## O2 Pb1 Se1 Zr1 [#123]
DFT-PBE results
energy of formation: -1.88 eV per atom

## WTaO4 [P-421m]
DFT-PBE results
volume: 11.7 Å³ per atom

## HfMo4N5 [C2/m]
DFT-PBE results
density of states within about 0.2 eV of the Fermi level: 0.363 states/eV per atom

## MgCdScGa3O8 [R3m]
DFT-PBEsol results
density: 5.429 g/cm³
mean distance to the nearest neighbour: 2.014 Å
lattice constant a: 6.044 Å
lattice constant c: 15.05 Å
mean distance from the Sc site to its 6 nearest neighbours: 2.094 Å

## S5 Se1 Sn3, 2D form
DFT-PBEsol results
remark: doubtful
electron affinity: 5.29 eV

## Na1 Nb1 O6 Sb2 [#99]
GW (G₀W₀@PBE) results
computed band gap: 1.24 eV

## Zr2TaNbN4 [Pmm2]
SevenNet-0 (machine-learned potential) results
remark: without LO-TO splitting
top optical phonon: 597 cm⁻¹

## Ge1 Si2 [#8]
HSE06@PBE results
computed smallest direct gap: 1.185 eV

## PbSnHfTiO6 [F-43m]
DFT-PBEsol results
hole mass (harmonic mean over directions): 0.398 m_e

## Fe1 Ga2 O4 [#74]
PBE+U results
energy of formation: -2.05 eV per atom

## ordered Si₀.₅Sn₀.₅ [#51], -2.4% isotropic strain within the (100) plane
GFN1-xTB (tight binding) results
lowest optical phonon at the zone centre (negative if imaginary): -67.05 cm⁻¹

## Nb1 S4 V1 [#187]
PBE+D3(BJ) results
energy of formation: -1.07 eV per atom

## Al10 Co3 Pt1 Rh1 [#6]
DFT-PBEsol results
density of states within about 0.4 eV of the Fermi level: 0.429 states/eV per atom

## cubic Laves phase HfNi₂
AM05 results
density of states within about 0.2 eV of the Fermi level: 0.633 states/eV per atom

## N1 Y1 [#225], at the lattice parameters of ScN
DFT-PBEsol results
bulk modulus: 425 GPa

## antifluorite Mg₂Ge [#225], at a pressure of 3 GPa
DFT-PBE results
mean electron mass: 0.22 electron masses
measured: Mg2Ge (CaF2 type, Fm-3m) at ambient pressure: electron mass 0.18 m_e (lowest conduction subband at X)

## CaHf2W2S6 [P4/mmm], at 5 GPa
PW91 results
density of states within about 0.4 eV of the Fermi level: 0.337 states/eV per atom

## AuCu3Ge4 [P2/m]
DFT-PBEsol results
density: 8.671 g/cm³
mean distance to the nearest neighbour: 2.489 Å
lattice constant a: 5.045 Å
lattice constant b: 3.917 Å
lattice constant c: 6.572 Å
β of the conventional cell: 90.27 °

## YSc4N5 [Immm], +3% biaxial strain in the (001) plane
PET-OMat-S (machine-learned potential) results
energy relative to the unstrained cell: 27.50 meV/atom
mean in-plane stress, positive in tension: 11.46 GPa

## Al2 As3 Ga1 [#156]
DFT-PBEsol results
shear modulus (Hill average): 40.84 GPa
Young's modulus (Hill average): 103.0 GPa

## Bi1 Mg2 Rb2 Sb1 [#99]
DFT-PBE results
density: 4.244 g/cm³
mean distance to the nearest neighbour: 3.244 Å
lattice constant a: 4.964 Å
lattice constant c: 8.737 Å
mean distance from the Rb site to its 9 nearest neighbours: 3.866 Å

## Au2 Mn1 [#139]
DFT-PBE results
lowest optical phonon at the zone centre (negative if imaginary): 101.9 cm⁻¹

## N1 W1 [#194]
revPBE results
density of states within about 0.2 eV of the Fermi level: 0.382 states/eV per atom
mean Fermi velocity: 8.351 10⁵ m/s

## litharge (PbO)
PBE+D3(BJ) results
remark: without LO-TO splitting
top optical phonon: 395 cm⁻¹

## Ga1 Si1 Ti2 [#194]
DFT-PBEsol results
lowest optical phonon at the zone centre (negative if imaginary): 94.64 cm⁻¹

## anatase-type SnO₂, +1.2% isotropic strain within the (001) plane
rigid-ion Morse (force field) results
volume: 13.4 Å³ per atom
measured: unstrained SnO2 (P42/mnm): volume 11.92 Å³/atom (diffraction)

## ordered Sn₀.₆₂₅Ge₀.₃₇₅ [#8], ε = +3% along [010], all other strain components zero
DFT-PBEsol results
density of states within about 0.2 eV of the Fermi level: 0.097 states/eV per atom
energy relative to the unstrained cell: 6.617 meV/atom
uniaxial stress, positive in tension: 2.466 GPa

## ordered RuSn₀.₅Si₀.₅ [#187]
DFT-PBEsol results
density: 8.352 g/cm³
mean distance to the nearest neighbour: 2.572 Å
lattice constant a: 5.447 Å
lattice constant c: 8.100 Å
mean distance from the Ru site to its 10 nearest neighbours: 2.660 Å

## Mg4As2O9 [P-3], at 2 GPa
DFT-PBE results
remark: doubtful
hole mass (harmonic mean over directions): 2.316 m_e

## ordered BiTe₀.₅Se₀.₅ [#166]
DFT-PBEsol results
energy of formation: -0.15 eV per atom

## As1 In4 P2 Sb1 [#25], uniaxial [010] strain of +2.25%
PBE+D4 results
energy relative to the unstrained cell: 2.739 meV/atom
uniaxial stress, positive in tension: 1.424 GPa

## O6 Pb1 Sn1 Sr2 [#87]
mBJ results
mean electron mass: 0.33 electron masses